Calculated properties

r²SCAN run on barium aluminum oxide (BaAl₂O₄) (space group Ama2, no. 40) finished: volume = 14.8 Å³ per atom [experiment: BaAl2O4 (P6322): volume 14.88 Å³/atom (diffraction)]
GGA-PBEsol run on ScPO₄ (space group P2₁/c, no. 14) finished: volume = 9.2 Å³ per atom [experiment: ScPO4 (I41/amd): volume 10.43 Å³/atom (diffraction)]